HSE06+D3 gives TeAsBr [P63mc] a theoretical minimum vertical band gap of 1.649 eV.
HSE predicts that AgBS2 [Cc] (at 4 GPa) has a theoretical minimum vertical band gap of 1.788 eV.
LC-ωPBE gives cubic BaSrSn [F-43m, #216] a theoretical minimum vertical band gap of 4.614 eV.
TASK gives CsKO [R3m] a theoretical minimum vertical band gap of 3.705 eV.
PBEsol+D3 predicts that monoclinic SnSe2O6 [P21/c, #14] has a theoretical minimum vertical band gap of 3.648 eV.
GGA-PBEsol gives tetragonal Li4ZrS4 [I-42m, #121] a theoretical minimum vertical band gap of 3.218 eV.
HISS+SOC gives trigonal Ba3Ga2WO9 [P-3m1, #164] (on the lattice of Ba3In2WO9) a theoretical minimum vertical band gap of 4.759 eV.
DD-PBE0 predicts that orthorhombic NaCuSe [Cmcm, #63] (at 8 GPa) has a theoretical minimum vertical band gap of 2.881 eV.
LDA gives tetragonal BeLiVO4 [I-4, #82] a theoretical minimum vertical band gap of 3.744 eV.
TASK gives CaZn4Se5 [I-4m2] a theoretical minimum vertical band gap of 3.006 eV.
HSE gives rhombohedral Ba4As2HBr [R-3m, #166] (+1.5% biaxial strain in the (0001) plane) a theoretical minimum vertical band gap of 2.006 eV, an E_strain of 2.282 meV/atom and a mean in-plane stress σ∥ (positive = tensile) of 0.663 GPa.
r2SCAN+D3(BJ)-ATM gives tetragonal NBT [P4mm, #99] a theoretical minimum vertical band gap of 2.938 eV. Measurements on Bi0.5Na0.5TiO3 (rhombohedral perovskite, R3c) find a band gap of 3.07 eV (powder, UV-vis absorption).
HSE06+D3(BJ) gives cinnabar (mercuric sulfide) [P3221, #154] (-4.5% biaxial strain in the (10-10) plane, other dimensions held) a theoretical minimum vertical band gap of 1.921 eV. Experiment gives unstrained HgS (α (cinnabar, hexagonal), P3121) a band gap of 2.0 eV.
HSE predicts that orthorhombic Na4CuI5 [Immm, #71] has a theoretical minimum vertical band gap of 3.174 eV.
Hartree-Fock gives orthorhombic ordered Ge0.25Si0.75 [Cmcm, #63] a theoretical minimum vertical band gap of 6.429 eV.
MVS gives Ga2Al2PSb3 [R3m] a theoretical minimum vertical band gap of 0.359 eV.
N12-SX gives CsRbTeSe [P3m1] a theoretical minimum vertical band gap of 1.949 eV and a hole conductivity effective mass (directional harmonic mean) of 1.911 m_e.
N12-SX gives monoclinic Rb2NaInI4 [P2/m, #10] a theoretical minimum vertical band gap of 3.667 eV.
DD-RSH-CAM gives monoclinic Zn3NCl2I [Pm, #6] a theoretical minimum vertical band gap of 3.484 eV.
HSE06+D3(BJ) predicts that rhombohedral Sb4S3SeTe2 [R3m, #160] (+1.8% shear strain between [11-20] and [1-100]) has a theoretical minimum vertical band gap of 0.462 eV.
evGW0@r2SCAN predicts that cubic TaMnCoAl [F-43m, #216] (at 3 GPa) has a theoretical minimum vertical band gap of 0.394 eV.
GGA-PBEsol gives Zn8S3Se5 [R3m] a theoretical minimum vertical band gap of 1.317 eV.
DD-RSH-CAM predicts that sphalerite zinc telluride (+3% shear strain between [001] and [110]) has a theoretical minimum vertical band gap of 2.302 eV. As measured, unstrained ZnTe (F-43m) has a band gap of 2.26 eV (bulk).
HSE12 gives monoclinic AlBN2 [Cm, #8] (at 4.5 GPa) a theoretical minimum vertical band gap of 5.232 eV.
evGW@r2SCAN gives TiRhAs [F-43m] (+2% uniaxial strain along [111]) a theoretical minimum vertical band gap of 1.797 eV.
DD-r2SCANH gives LiNbO3-type MgTiO3 [R3c] (+2% biaxial strain in the (10-10) plane) a theoretical minimum vertical band gap of 6.032 eV. In the lab, unstrained MgTiO3 (geikielite, R-3) shows a band gap of 3.7 eV.
HSE predicts that rhombohedral CdIn4As4Se [R3m, #160] has a theoretical minimum vertical band gap of 0.397 eV.
DD-RSH-CAM predicts that Hf2GeN4 [I-42d] (-1.2% uniaxial strain along [001]) has a theoretical minimum vertical band gap of 3.097 eV.
HISS predicts that tetragonal hafnium germanate [P-421m, #113] has a theoretical minimum vertical band gap of 5.625 eV and a hole conductivity effective mass (directional harmonic mean) of 1.817 m_e.
MS2 gives B3As2Sb [I-4m2] (+2% biaxial strain in the (001) plane) a theoretical minimum vertical band gap of 0.987 eV.
TASK predicts that trigonal ordered WS1.5Te0.5 [P3m1, #156] (-1% uniaxial strain along [11-20]) has a theoretical minimum vertical band gap of 1.071 eV.
HSE gives trigonal InAl2PAs2 [P3m1, #156] (+1% uniaxial strain along [0001]) a theoretical minimum vertical band gap of 1.686 eV.